With PBE, we obtain for tetragonal Fe2BaAs2 (remark: doubtful) a cell volume per atom of 20.0 Å³/atom. Experiment gives Fe2BaAs2 (I4/mmm) a volume of 20.43 Å³/atom (293 K, diffraction).

Calculations on CoPd [P-6m2] with PET-OMat-S (machine-learned potential) yield a cell volume per atom of 13.4 Å³/atom.

With r2SCAN+rVV10, we obtain for tetragonal WO3 [No. 130] a cell volume per atom of 13.3 Å³/atom. In experiments on it, the volume is 13.74 Å³/atom (diffraction).

With r2SCAN, we obtain for cubic Al4RhRu3 [No. 229] a cell volume per atom of 13.2 Å³/atom.

With PBEsol, we obtain for monoclinic MoP2 [No. 12] a cell volume per atom of 14.3 Å³/atom.

With PBE, we obtain for monoclinic Ti4ZrHfN6 [No. 6] a cell volume per atom of 10.5 Å³/atom.

Calculations on C40 TaGe2 with RPBE yield a cell volume per atom of 16.8 Å³/atom. As measured, it has a volume of 15.79 Å³/atom (diffraction).

Calculations on cubic WZnBa2O6 [No. 225] with WC yield a cell volume per atom of 13.3 Å³/atom. In the lab, WZnBa2O6 (Fm-3m) shows a volume of 13.37 Å³/atom (diffraction).

Calculations on zinc-blende InP [F-43m] with GFN1-xTB (tight binding) yield a cell volume per atom of 26.7 Å³/atom. As measured, it has a volume of 25.03 Å³/atom (diffraction).

With PBE+D3(BJ), we obtain for tetragonal Sn3PbO4 [No. 99] a cell volume per atom of 18.2 Å³/atom.

Calculations on tetragonal TiHfO4 [No. 119] with PET-MAD-S 1.6 (machine-learned potential) yield a cell volume per atom of 12.7 Å³/atom.

With EAM (force field), we obtain for fcc Ni a cell volume per atom of 10.9 Å³/atom. Experiment gives Ni (Fm-3m) a volume of 10.94 Å³/atom (diffraction).